DFT results

CoPd (space group #166) was studied in SevenNet-0 (machine-learned potential), where its cell volume per atom equals 13.6 Å^3/atom.

hcp ruthenium (biaxially strained by -1% in the (0001) plane) was studied in optB88-vdW, where its cell volume per atom equals 13.8 Å^3/atom. Measurements on unstrained Ru (P63/mmc) find a volume of 13.57 Å³/atom (diffraction).

Within DFT (PBEsol), a sheet of SnCuO2 (-0.8% uniaxial strain along a shortest lattice vector) is found to have an E_strained − E_unstrained of 0.545 meV/atom and a uniaxial stress as force per unit width (positive for tension) of -0.503 N/m.

CuAu-ordered AlGaN2 (space group P-4m2) was studied in GW (G₀W₀@PBEsol), where its computed minimum vertical band gap equals 4.564 eV.

ScZnAlO4 (space group R3m) was studied in mBJ (remark: doubtful), where its direction-averaged hole mass mh (harmonic mean) equals 1.624 m0.

Within r2SCAN+rVV10, TlI (thallium iodide) (space group #225) is found to have a formation energy per atom of -0.91 eV/atom. Experiment gives TlI (Cmcm) a formation enthalpy of -123.8 kJ/mol, or -0.6416 eV/atom (298 K).

Within PET-OMat-S (machine-learned potential), NbAlC2 (space group P3m1) (remark: doubtful) is found to have a second-order elastic constant C44 of 105.1 GPa, a Voigt-Reuss-Hill Poisson ratio ν_VRH of 0.303, a polycrystalline longitudinal sound velocity of 8.095 km s⁻¹, a vt (polycrystal) of 4.301 km s⁻¹ and an elastic-constant Debye temperature TD of 616.5 K.

ordered SnSe₁.₂₅Te₀.₇₅ (space group #6) (in the W₄Se₅Te₃ lattice) was studied in rev-vdW-DF2, where its average DOS within approximately ±0.4 eV of the Fermi level equals 0.402 states/eV per atom.

ScSi₃ (space group #221) (in the ScGa₃ lattice) was studied in DFT-LDA (remark: doubtful), where its average DOS within approximately ±0.2 eV of the Fermi level equals 0.449 states/eV per atom and its average electron speed at the Fermi level equals 6.994 10⁵ m/s.

Within DFT (PBEsol), ZrBi (space group #194) is found to have an average DOS within approximately ±0.2 eV of the Fermi level of 0.466 states/eV per atom.

WAl₅ (space group #182) was studied in EAM (force field), where its cell volume per atom equals 16.9 Å^3/atom.

Within DFT (PBE), NaCl-type thulium antimonide is found to have an average DOS within approximately ±0.2 eV of the Fermi level of 3.700 states/eV per atom, an average electron speed at the Fermi level of 1.065 10⁵ m/s, a near-EF spin polarization of -84.86 % and a largest on-site spin moment of 1.446 μ_B.

Within r2SCAN meta-GGA, W₆C₅ (space group #12) is found to have a formation energy per atom of 0.10 eV/atom.

PbAl₂HfO₆ (space group #123) (6 GPa) was studied in mBJ, where its computed VBM–CBM gap equals 3.24 eV.

Within DFT-LDA, CoPd₂NiGe₄ (space group #6) ([001] axis strained by +1.5%, remaining dimensions unchanged) is found to have a ⟨dNN⟩ of 2.382 angstrom, a smallest first-neighbour distance of nickel of 2.407 angstrom and a distance from nickel to the furthest atom in its first coordination sphere of 2.888 angstrom.

ordered Mg₀.₅Zn₀.₅O (space group #166) was studied in r2SCANh, where its computed VBM–CBM gap equals 4.30 eV. Experiment gives Mg0.5Zn0.5O (alloy) a band gap of 4.5 eV (film).

Ba₂SnTiO₆ (space group #38) (biaxially strained by -0.5% in the (001) plane) was studied in rigid-ion Morse (force field) (remark: doubtful), where its E_strained − E_unstrained equals 0.688 meV/atom and its average in-plane normal stress (+ tensile, − compressive) equals -1.660 GPa.

Within r2SCAN meta-GGA, SnGeSi10 (space group Cm) is found to have a computed minimum vertical band gap of 1.060 eV.

Ti₃PtSi₄ (space group #6) (+1.6% equibiaxial strain in (001), other strain components zero) was studied in MACE-MPA-0 (machine-learned potential), where its E_strained − E_unstrained equals 7.350 meV/atom and its average in-plane normal stress (+ tensile, − compressive) equals 4.855 GPa.

Within DFT-LDA, Cs2CdSe2O6 (space group R-3m) is found to have a computed VBM–CBM gap of 3.66 eV.

willemite-II silicon nitride (space group #220) (6 GPa) was studied in DFT-LDA, where its ⟨ε∞⟩ equals 4.666. In experiments on Si3N4 (phase not stated) at ambient pressure, the electronic permittivity is 4.

Within r2SCAN meta-GGA, CdZn₃Se₂Te₂ (space group #6) is found to have a mean bond length between the Cd site and its 4 nearest neighbours of 2.755 angstrom.

Within SevenNet-0 (machine-learned potential), SnGe9 (space group R3m) is found to have a formation energy per atom of 0.02 eV/atom.

Within r2SCAN meta-GGA, chalcopyrite MgSiAs2 (space group I-42d) is found to have a second-order elastic constant C33 of 77.65 GPa, a second-order elastic constant C44 of 47.83 GPa, a Voigt-Reuss-Hill Poisson ratio ν_VRH of 0.289, a polycrystalline longitudinal sound velocity of 5.530 km s⁻¹, a vt (polycrystal) of 3.014 km s⁻¹ and an elastic-constant Debye temperature TD of 350.0 K.

Within WC, FeCoPtRh (space group #47) is found to have a magnetic moment per atom of 1.29 μB/atom.

Within PET-OMAD-S (machine-learned potential), Mg₃B₅C (space group #38) (biaxially strained by -1.2% in the (010) plane) is found to have an E_strained − E_unstrained of 3.409 meV/atom and an average in-plane normal stress (+ tensile, − compressive) of -5.269 GPa.

ordered In₀.₅Al₀.₅Sb (space group #115) was studied in PET-MAD-S 1.6 (machine-learned potential), where its formation energy per atom equals -0.24 eV/atom.

A nanosheet of Zr₂TaNbS₄Se₄ (biaxially strained in plane by +0.75%) was studied in rev-vdW-DF2 (remark: doubtful), where its average DOS within approximately ±0.2 eV of the Fermi level equals 0.515 states/eV per atom.

rutile MgF2 (space group P42/mnm) was studied in DFT-LDA, where its softest optical mode frequency at q = 0 (negative if unstable) equals 74.59 cm-1, its ⟨ε∞⟩ equals 2.054, its long-wavelength index of refraction (isotropic average) equals 1.433 and its optical anisotropy Δn (ne − no) equals 0.014. In the lab, it shows an electronic permittivity of 1.91 (rutile), a refractive index of 1.39 (at 633 nm) and a size of the birefringence of 0.012 (single crystal, at 589.3 nm).

hcp Li (space group P63/mmc) was studied in PBE+D3(BJ), where its incompressibility equals 16 GPa. Measurements on Li (bcc, Im-3m) find a bulk modulus of 11.8 GPa.

Within DFT (PBE), Lu₂PdGa₈ (space group #123) is found to have a computed VBM–CBM gap of 0.00 eV.

Within DFT (PBE), ScInN2 (space group P4/mmm) is found to have a shear modulus (VRH average) of 109.2 GPa, a modulus of elasticity (Hill average) of 269.6 GPa, a second-order elastic constant C11 of 341.4 GPa, a second-order elastic constant C12 of 61.91 GPa and a second-order elastic constant C13 of 113.8 GPa.